* HgP₄(010) surface [No. 14], 13.0 Å slab: r2SCAN+rVV10 calculated smallest direct gap 0.669 eV
* InAlPAs [P3m1]: HSE06@PBE calculated smallest direct gap 1.437 eV
* In₂AlAs₂Sb [No. 44]: HSE06 calculated smallest direct gap 0.774 eV
* HfO2, (100) film, about 10 Å thick, with Se for the outermost O: HSE06@PBE calculated smallest direct gap 1.308 eV
* BiSbTe₃ [No. 160], ultrathin sheet, 2-layer slab: PBE+D3(BJ) calculated smallest direct gap 0.504 eV
* GeBi2Te4 [R-3m]: HSE06 calculated smallest direct gap 1.019 eV [experiment: band gap = 0.18 eV]
* GeSi₅(100) surface [No. 44], H-terminated 7.8 Å slab: GLLB-SC calculated smallest direct gap 1.932 eV
* bismuth sulfoiodide(010) surface [No. 62], 4.2 Å slab: PW91 calculated smallest direct gap 1.888 eV [experiment: bulk BiSI (Pnma): smallest direct gap = 1.63 eV (room-temperature photoluminescence peak)]
* orthorhombic barium chloride: PBEsol+D3 calculated smallest direct gap 5.171 eV
* WMoSe4 [Pmma], sheet, 4 layers: r2SCAN+rVV10 calculated smallest direct gap 1.302 eV [experiment: bulk WMoSe4 (alloy, P63/mmc): smallest direct gap = 1.56 eV (optical absorption at room temperature)]
* ZrS2 [P-3m1]: LDA calculated smallest direct gap 1.296 eV
* LaYGeI₂ [No. 160], ultrathin sheet, thickness 1 layer: LDA calculated smallest direct gap 0.380 eV
* WSeTe [No. 62], ultrathin sheet, thickness 1 layer: HSE06@PBE calculated smallest direct gap 1.834 eV
* 4H-silicon carbide(101̄0) surface, H-terminated 10.7 Å slab: HSE06@PBE calculated smallest direct gap 3.569 eV [experiment: bulk SiC (cubic, F-43m): smallest direct gap = 6.0 eV (300 K)]
* Ba₂AgSb(110) surface [No. 225], 14.8 Å slab: HSE06@PBE calculated smallest direct gap 0.769 eV
* PbSnSTe [R3m], (11-20) surface, 6.6 Å film: HSE06@PBE calculated smallest direct gap 1.065 eV